DFT results

tetragonal intermetallic Hf4Ru5Zn (space group P4/mmm, tetragonal) / GGA-PBEsol / V/N: 15.9 Å^3/atom
trigonal sodium thorium phosphide Na2ThP2 (space group P-3m1, trigonal) / HSEsol / V/N: 24.0 Å^3/atom
Ga8TeSe4S3 (space group P3m1) / r²SCAN+D3(BJ) / V/N: 24.0 Å^3/atom
Rb2AgNiF6 (space group Fm-3m) / GGA-PBEsol / V/N: 14.8 Å^3/atom
triclinic Ag2AlFeCl6I2 (space group P1, triclinic), AFM, alternating (010) planes / r²SCAN / V/N: 31.6 Å^3/atom
rhombohedral intermetallic Ag7Cu (space group R-3m, rhombohedral) / MEAM (force field) / V/N: 16.3 Å^3/atom
cubic molybdenum manganese gallium selenide Mo4MnGaSe8 (space group F-43m, cubic), biaxially strained by -3% in the (111) plane / GGA-PBEsol / V/N: 19.7 Å^3/atom
trigonal Pt3S2Se2Te2 (space group P3m1, trigonal), [11-20] axis strained uniaxially by +1.5% / r²SCAN+rVV10 / V/N: 21.5 Å^3/atom
cubic lutetium manganese selenide LuMn6Se8 (space group Fm-3m, cubic) / r²SCAN (remark: not the ground state) / V/N: 30.9 Å^3/atom
cubic Co4P6N12O (space group I-43m, cubic) / PET-OMat-S (machine-learned potential) (remark: not the ground state) / V/N: 11.5 Å^3/atom
tetragonal thorium manganese silicide ThMn2Si2 (space group I4/mmm, tetragonal), spin spiral, turn angle 120° / GGA-PBEsol / V/N: 16.0 Å^3/atom; vs lab value: ThMn2Si2 (I4/mmm): volume = 16.97 Å³/atom (diffraction)
trigonal SnTi3C2Se2 (space group P3m1, trigonal), external pressure of 6 GPa / SevenNet-0 (machine-learned potential) / V/N: 14.5 Å^3/atom
monoclinic aluminium sulfide (space group C2/c, monoclinic) / GGA-PBEsol / V/N: 17.6 Å^3/atom
tetragonal intermetallic MgIrLi2 (space group P4/mmm, tetragonal) / LDA / V/N: 14.0 Å^3/atom
InGaAl2BSb5 (space group Cm) / r²SCAN / V/N: 27.9 Å^3/atom
tetragonal intermetallic Zr2AgNi3In2 (space group P-4m2, tetragonal), [001] axis strained uniaxially by +1.5% / GGA-PBEsol / V/N: 16.1 Å^3/atom
triclinic C14H10N4Te4 (space group P-1, triclinic), external pressure of 1 GPa / r²SCAN+D3(BJ) / V/N: 11.9 Å^3/atom
monoclinic Ba4SnGeBi4 (space group Cm, monoclinic) / PET-OMat-S (machine-learned potential) / V/N: 39.6 Å^3/atom
rhombohedral intermetallic Co2NiAl4 (space group R-3m, rhombohedral) / r²SCAN / V/N: 12.7 Å^3/atom
tetragonal intermetallic Sc5Pt4Ga (space group P4/mmm, tetragonal) / r²SCAN / V/N: 18.0 Å^3/atom
rhombohedral tantalum telluride Ta8Te3 (space group R-3m, rhombohedral) / optPBE-vdW / V/N: 20.3 Å^3/atom
monoclinic magnesium vanadium oxide MgV5O12 (space group C2, monoclinic), [100] axis strained uniaxially by -2% / HSE12s / V/N: 13.4 Å^3/atom
MgPb3Se3Te (space group Pmm2) / SCAN / V/N: 28.5 Å^3/atom
tetragonal cesium lithium bromide CsLi2Br3 (space group P-4m2, tetragonal) / GGA-PBEsol / V/N: 29.0 Å^3/atom